{"formula": "monoclinic ordered Sn₂.₅Si₀.₅C₂", "sg": "Cm, monoclinic", "case": "at 16 GPa", "xc": "OFR2", "DOS within ~0.2 eV of E_F [states/eV per atom]": 0.306}
{"formula": "Fe6GaIn", "sg": "P4/mmm", "xc": "LAK", "magnetic moment per atom [μB/atom]": 1.94}
{"formula": "trigonal intermetallic CaMn₂Bi₂", "sg": "P-3m1, trigonal", "xc": "PBEsol", "remark": "not the ground state", "DOS within ~0.2 eV of E_F [states/eV per atom]": 1.191, "spin polarisation near the Fermi level [%]": -51.27, "maximum spin magnetic moment on a single atom [Bohr magnetons]": 3.867, "m_L (most magnetic element) [Bohr magnetons]": 0.078, "experiment": "ordered moment = 3.85 μB (trigonal CaAl2Si2-type, for Mn, neutron diffraction)"}
{"formula": "triclinic C₃H₅NS₂", "sg": "P-1, triclinic", "case": "at 6 GPa", "xc": "r2SCAN", "CBM effective mass [m0]": 1.81}
{"formula": "orthorhombic N", "sg": "Immm, orthorhombic", "xc": "HSE06+D3(BJ)", "computed lowest direct band-gap energy E_dir [eV]": 9.683, "experiment": "N2 (Pa-3): optical gap = 8.5 eV (film, 6 K, VUV absorption)"}
{"formula": "monoclinic manganese gallium germanide Mn₁₆GaGe", "sg": "C2/m, monoclinic", "xc": "PBEsol", "DOS within ~0.4 eV of E_F [states/eV per atom]": 1.237, "isotropic shear modulus μ (Hill approximation) [GPa]": 110.1, "Hill Young's modulus E_H [GPa]": 290.2, "ν_H": 0.318, "longitudinal acoustic velocity (polycrystalline average) [km s⁻¹]": 6.859, "v_t (polycrystal) [km s⁻¹]": 3.541}
{"formula": "Tl3SO3F3", "sg": "R3", "xc": "r2SCAN", "computed energy gap [eV]": 2.14}
{"formula": "cubic intermetallic Nb₁₅Sn", "sg": "Pm-3m, cubic", "xc": "SCAN", "computed energy gap [eV]": 0.00}
{"formula": "Au4Ga3Bi3", "sg": "P3m1", "case": "-1% biaxial strain in the (0001) plane", "xc": "r²SCAN+SOC", "DOS within ~0.2 eV of E_F [states/eV per atom]": 0.405}
{"formula": "monoclinic C₂₀H₁₄S₂", "sg": "P2₁/c, monoclinic", "case": "at 4 GPa", "xc": "rVV10", "atomic volume [Å³/atom]": 8.4, "experiment": "C20H14S2 (P21/c) at ambient pressure: volume = 10.11 Å³/atom (93 K, diffraction)"}
{"formula": "Fe", "sg": "R-3m", "xc": "r2SCAN", "crystal density [g/cm^3]": 9.379, "average nearest-neighbor distance ⟨d_NN⟩ [Å]": 2.371, "cell parameter a [Å]": 2.428, "length of lattice vector c [Å]": 17.43, "average nearest-neighbor distance at the 12-coordinate Fe site [Å]": 2.409, "experiment": "Fe (Im-3m): density = 7897 kg/m³ (293 K)"}
{"formula": "monoclinic gallium aluminum phosphide Ga₂AlP₃", "sg": "Cm, monoclinic", "xc": "LDA", "remark": "doubtful", "CBM effective mass [m0]": 0.32}